{"formula": "LaNi2Ga3", "sg": "Cmcm", "xc": "DFT-r2SCAN", "states at the Fermi level [per eV per atom]": 0.46}
{"formula": "triclinic PtC2N2H8Cl2", "sg": "#2", "xc": "r²SCAN+rVV10", "volume [Å³/atom]": 10.0, "experiment": "volume 10.53 Å³/atom (294 K, diffraction)"}
{"formula": "triclinic CH7N7O4", "sg": "#2", "xc": "r²SCAN+rVV10", "volume [Å³/atom]": 8.9, "experiment": "volume 9.66 Å³/atom (293 K, diffraction)"}
{"formula": "monoclinic Ga2IrNi3", "sg": "#10", "xc": "DFT-r2SCAN", "mean Bader basin volume (Ni) [Å³]": 11.1, "mean Bader basin volume (Ir) [Å³]": 16.6, "mean Bader basin volume (Ga) [Å³]": 11.4}
{"formula": "monoclinic V4CaSr3O12", "sg": "#8", "xc": "r²SCAN+U", "electron density of states mass [m_e]": 5.3, "effective density of conduction states at 300 K [per cm³]": 3.1e+20, "distance to the next conduction band of its spin [eV]": 0.13, "hole mass [m_e]": 4.7, "hole density of states mass [m_e]": 8.9, "effective density of valence states at 300 K [per cm³]": 6.7e+20}
{"formula": "monoclinic Ti2NiO5", "sg": "#15", "xc": "r²SCAN+U", "mean Bader charge (Ni) [e]": 1.37, "mean Bader charge (Ti) [e]": 2.37, "mean Bader charge (O) [e]": -1.22}
{"formula": "Nb2Ga", "sg": "P42/mnm", "xc": "DFT-r2SCAN", "states at the Fermi level per eV per atom of its element (Nb 4d)": 0.76, "states at the Fermi level per eV per atom of its element (Ga 4s)": 0.025, "states at the Fermi level per eV per atom of its element (Ga 4p)": 0.13}
{"formula": "tetragonal SnPd3Sr2Ge4", "sg": "#115", "xc": "DFT-r2SCAN", "electrons per atom (filled shells, Ge 4s)": 1.5, "band centre from the Fermi level (filled shells, Ge 4s) [eV]": -8.53, "electrons per atom (filled shells, Ge 4p)": 3.0, "band centre from the Fermi level (filled shells, Ge 4p) [eV]": -3.01}
{"formula": "cubic AuEuCaAs", "sg": "#216", "xc": "DFT-r2SCAN", "volume [Å³/atom]": 24.6}
{"formula": "trigonal Cu2MgBaSi2", "sg": "#164", "xc": "DFT-r2SCAN", "electrons per atom (filled shells, Ba 5p)": 6.0, "band centre from the Fermi level (filled shells, Ba 5p) [eV]": -13.49, "electrons per atom (filled shells, Cu 3d)": 9.7, "band centre from the Fermi level (filled shells, Cu 3d) [eV]": -3.53, "electrons per atom (filled shells, Si 3p)": 3.8, "band centre from the Fermi level (filled shells, Si 3p) [eV]": -2.64}
{"formula": "Ni3Bi2Te2", "sg": "C2/m", "xc": "r²SCAN+rVV10", "volume [Å³/atom]": 22.0}
{"formula": "tetragonal GaZn4Cu3La2", "sg": "#115", "xc": "DFT-r2SCAN", "nearest neighbours (Cu–Zn) [Å]": 2.45, "nearest neighbours (Zn–Ga) [Å]": 2.53, "nearest neighbours (La–Zn) [Å]": 3.25}